DFT results

crystal	symmetry	system	method	remark	result	experimental value
Ge5Si	P3m1	B-on-Si substitution (B_Si) (site 2 of 2), 1 out of 6	GFN1-xTB (tight binding)	-	theoretical occupied-unoccupied gap 0.000 eV	-
MnBiInTe4	R3m	sheet, 2 layers	PBE+D3(BJ)	doubtful	E_vac − EF 4.91 eV	-
ordered Mg0.25Zn0.75O (11-20) surface	P3m1	8.2 Å thick	DFT (PBE)	-	mean nearest-neighbour distance 1.945 Å; film thickness (nucleus to nucleus) 6.631 Å; shortest interatomic distance 1.877 Å	-
Na2LiN3O6 (010) surface	Imm2	10.3 Å thick	r2SCAN+rVV10	-	ionization energy 5.48 eV	-
Ti3CN2	Cmmm	-	DFT (PBEsol)	-	average volume per atom 9.5 Å³ per atom	-
Ba2ScSbO6	P4/mmm	neutral O self-interstitial (O_i), calculated in a cell of 40 atoms	hybrid DFT (HSE06)	-	theoretical width of the largest electronic gap close to EF 2.216 eV; theoretical occupied-unoccupied gap 2.216 eV	undoped Ba2ScSbO6 (Fm-3m): band gap 4.2 eV (powder, diffuse reflectance)
GeSb2Se4	-	sheet	DFT (r2SCAN)	doubtful	CBM depth below vacuum 4.66 eV	-
ordered Ge0.125Si0.875	R3m	Al-on-Ge substitution (Al_Ge), 1 out of 4	DFT (PBEsol)	-	cell parameter a 3.861 Å; c-axis length 38.03 Å; average distance from the dopant site to its 4 nearest neighbors 2.418 Å; relative change in volume per atom 0.486 %	-
Si6Ge5Sn	P3m1	neutral Ge self-interstitial (Ge_i), 36-site supercell, all Δμ = 0 relative to the elemental phases	DFT (PBE)	-	defect formation enthalpy ΔHf 2.47 eV	-
CrSi2	I4/mmm	(110) surface, 6.5 Å film	DFT (PBE)	doubtful	DOS near EF (about ±0.2 eV) 0.936 states/eV per atom	-
Pb2Ge2Se2STe3	Cm	-	DFT (r2SCAN)	-	DOS near EF (about ±0.4 eV) 0.424 states/eV per atom	-
Sn6Ge3PbSi2	C2	-	DFT (r2SCAN)	doubtful: it includes the strain energy of another functional's geometry	ΔHf 0.12 eV/atom	-